rock-salt CsF (Fm-3m), at 1 GPa | GW (G0W0@PBE) | calculated smallest direct gap: 8.471 eV
wurtzite ZnO (No. 186), ε_biax = +2.25% in the (0001) plane | GW (G0W0@PBE) | calculated smallest direct gap: 1.854 eV; vs lab value: unstrained ZnO (P63mc): band gap = 3.2 eV (300 K)
rocksalt NaCl (No. 225), under 4 GPa | HSE06@PBE | calculated smallest direct gap: 7.027 eV; vs lab value: NaCl (Fm-3m) at ambient pressure: band gap = 9.0 eV (approximate, optical absorption)
ordered Ga0.5Al0.5N (No. 156) | GW (G0W0@PBE) | calculated smallest direct gap: 4.306 eV
2H-SnS2 (No. 164) | PBE+D3(BJ) | calculated smallest direct gap: 1.674 eV; vs lab value: smallest direct gap = 2.88 eV (optical measurement)
NaSbF6 (No. 225) | rev-vdW-DF2 | calculated smallest direct gap: 5.175 eV
B3N2As (I-4m2), -0.8% biaxial strain in the (001) plane | HSE06 hybrid DFT | calculated smallest direct gap: 1.844 eV
zinc-blende BP (F-43m), +0.75% uniaxial strain along [111] | GGA-PBEsol | calculated smallest direct gap: 3.253 eV; vs lab value: BP (F-43m): smallest direct gap = 4.25 eV (film, photo- and electroreflectance)
hexagonal La2O3 (No. 164) | GGA-PBE | calculated smallest direct gap: 4.014 eV; vs lab value: La2O3 (C-form, Ia-3): optical gap = 5.6 eV (film, onset of strong absorption, UV absorption edge)
ZnAl2O4 spinel (Fd-3m), +0.8% uniaxial strain along [001] | HSE06@PBE | calculated smallest direct gap: 5.931 eV
gamma-CuBr (F-43m) | B3LYP | calculated smallest direct gap: 1.876 eV; vs lab value: band gap = 3.05 eV (zinc blende, 298 K)
zincblende AlP (No. 216), ε_biax = -4.5% in the (001) plane | GW (G0W0@PBE) | calculated smallest direct gap: 4.006 eV; vs lab value: unstrained AlP (zincblende, F-43m): smallest direct gap = 3.58 eV (300 K)